Simulation summary

When monoclinic C20H8S2 [P21/c] (at 1.5 gigapascals) is calculated with rVV10 (remark: without LO-TO splitting), the highest optical phonon frequency at Γ is 3138 cm-1.

We ran rev-vdW-DF2 on Ti4SnC2Se [P-6m2] (at 20 GPa) and found that its average DOS within approximately ±0.2 eV of the Fermi level is 0.391 states/eV per atom.

We ran DFT (LDA) on tetragonal V2CrTi [P4/mmm] and found that its average DOS within approximately ±0.2 eV of the Fermi level is 1.595 states/eV per atom and its avg. Fermi velocity vF is 3.613 10⁵ m/s.

When trigonal MgZnMo2N4 [P-3m1] (-1.2% uniaxial deformation along [0001]) is calculated with DFT (r2SCAN) (remark: doubtful), the me* is 0.57 m_e.

We ran HSE06+D3(BJ) on monoclinic HfVPt2Se8 [P2/m] (magnetic ordering: ferromagnetic) and found that its magnetic moment per atom is 0.11 μB per atom.

When Ti5Co4Ag [P4/mmm] is calculated with MS0, the average DOS within approximately ±0.2 eV of the Fermi level is 0.568 states/eV per atom, the spin polarisation near the Fermi level is 52.97 % and the maximum local spin moment is 1.296 μB.

Experiment gives unstrained Ni3Co (alloy, Fm-3m) a saturation moment per atom of 0.9625 μB (magnetic induction). We ran HISS on Ni3Co [P63/mmc] (+2.4% biaxial strain in the (0001) plane) (remark: doubtful: the run may have ended in a false, metastable or unconverged electronic or spin state) and found that its magnetic moment per atom is 1.10 μB per atom.

In experiments on PdTe (P63/mmc), the volume is 21.17 Å³/atom (diffraction). When kotulskite (PdTe) [P63/mmc] is calculated with DFT-PBEsol, the V/N is 21.0 Å³ per atom.

Measurements on unstrained CdTiO3 (Pnma) find a band gap of 2.8 eV (powder, diffuse reflectance). We ran hybrid DFT (HSE06) on CdTiO3 [Pnma] (-0.8% uniaxial strain along [001]) and found that its calculated E_gap is 3.71 eV.

We ran PET-OMat-S (machine-learned potential) on cubic SnTe2 [Pa-3] and found that its arithmetic mean of the Voigt and Reuss shear moduli is 5.55 GPa, its Hill-averaged Young's modulus is 15.68 GPa, its elastic modulus C11 is 37.94 GPa, its elastic modulus C12 is 26.39 GPa, its elastic modulus C44 is 5.40 GPa and its Voigt-Reuss-Hill Poisson ratio ν_VRH is 0.414.

When rhombohedral ScBN2 [R3m] is calculated with hybrid DFT (HSE06), the me* is 1.42 m_e.

We ran DFT (r2SCAN) on Mn2O3 [Ia-3] (remark: without LO-TO splitting) and found that its highest optical phonon frequency at Γ is 597 cm-1.

When NaC9H7O7 [P-1] (-1.5% uniaxial strain along [001], other dimensions held) is calculated with r2SCAN+D3(BJ), the lowest optical-branch frequency at the BZ center (negative for an imaginary mode) is 55.88 cm-1, the relative permittivity εr (electronic contribution, averaged over directions) is 2.709 and the static refractive index n(0) averaged over directions is 1.646.

We ran vdW-DF on HgMgTe2 [R3m] and found that its calculated E_gap is 0.38 eV.

We ran GAM on InSbSe2 [P4/mmm] and found that its lowest optical-branch frequency at the BZ center (negative for an imaginary mode) is -118.8 cm-1.

When monoclinic AsS [C2/c] (at 1.5 gigapascals) is calculated with DFT (r2SCAN), the calculated Eg^dir is 1.537 eV.

When tetragonal ZrPd5Ag2 [I4/mmm] is calculated with MACE-MPA-0 (machine-learned potential), the lowest optical-branch frequency at the BZ center (negative for an imaginary mode) is 86.64 cm-1.

We ran DFT-PBEsol on tetragonal Ti2VIr2CoAl2 [P-4m2] (ordering with P-4m2 symmetry, 100% of pairs unlike) and found that its average DOS within approximately ±0.4 eV of the Fermi level is 0.545 states/eV per atom, its spin polarisation near the Fermi level is -22.53 % and its maximum local spin moment is 1.694 μB.

When Ga5AgSeS7 [R3m] is calculated with hybrid DFT (HSE06), the calculated E_gap is 1.09 eV.

We ran DFT (LDA) on ScWN3 [R3c] (remark: doubtful: it includes the strain energy of another functional's geometry) and found that its ΔHf is -1.27 eV atom⁻¹.

We ran TM on tetragonal Cd5S4Se [I4/m] (uniaxial [001] strain of +2%, laterally clamped) and found that its median energy of optical transitions is 4.453 eV, its E_strained − E_unstrained is 2.878 meV atom⁻¹ and its longitudinal stress in uniaxial tension (+) or compression (−) is 2.552 GPa.

We ran DFT-PBEsol on monoclinic MgAgCl3 [P21/m] and found that its lowest optical-branch frequency at the BZ center (negative for an imaginary mode) is 19.26 cm-1.

When hexagonal Zr3PtPdNiAl3 [P-62c] is calculated with DFT-PBEsol, the V/N is 16.8 Å³ per atom.

We ran hybrid DFT (HSE06) on zircon-type ScVO4 [I41/amd] (-3.6% uniaxial strain along [001], other dimensions held) and found that its mean NN distance is 1.756 Å, its minimum first-shell distance around Sc is 2.129 Å and its distance from scandium to the furthest atom in its first coordination sphere is 2.293 Å.

We ran hybrid DFT (HSE06) on trigonal IrCu4Ag [P3m1] (+2% uniaxial deformation along [11-20]) (remark: doubtful: the average over energy may be far from the value at the Fermi level itself, and can even change the other way) and found that its average DOS within approximately ±0.2 eV of the Fermi level is 0.380 states/eV per atom.

We ran DFT-PBEsol on orthorhombic Sc2Se3 [Fddd] (uniaxial [001] strain of +3%, laterally clamped) (remark: doubtful) and found that its me* is 0.39 m_e.

In experiments on unstrained InSe (γ, R3m), the band gap is 1.29 eV. When gamma-InSe (-2.4% biaxial strain parallel to (10-10)) is calculated with evGW0@r2SCAN, the calculated E_gap is 1.36 eV.

We ran rVV10 on monoclinic Sc2Te2ClBr [Cm] and found that its calculated Eg^dir is 1.894 eV.

We ran EV93 on orthorhombic BaMn3O4 [Cmmm] (remark: doubtful) and found that its magnetic moment per atom is 1.34 μB per atom.

Measurements on unstrained Ta2N (P-31m) find a = 5.285, c = 4.919 Å. Measurements on unstrained Ta2N (phase not stated) find a density of 15.46 g/cm³ (300 K). We ran DFT (r2SCAN) on β-Ta2N (+0.75% biaxial strain parallel to (0001)) and found that its lattice constant a is 5.330 Å, its c is 4.903 Å, its crystallographic density Dx is 15.53 g/cm³, its mean NN distance is 2.152 Å, its minimum first-shell distance around N is 2.148 Å and its distance from nitrogen to the furthest atom in its first coordination sphere is 2.168 Å.

When ZrAgGa [P63/mmc] is calculated with DFT (r2SCAN), the average DOS within approximately ±0.2 eV of the Fermi level is 0.749 states/eV per atom.

When terbium gallium garnet (Tb3Ga5O12) is calculated with DFT-PBEsol, the maximum local spin moment is 5.852 μB.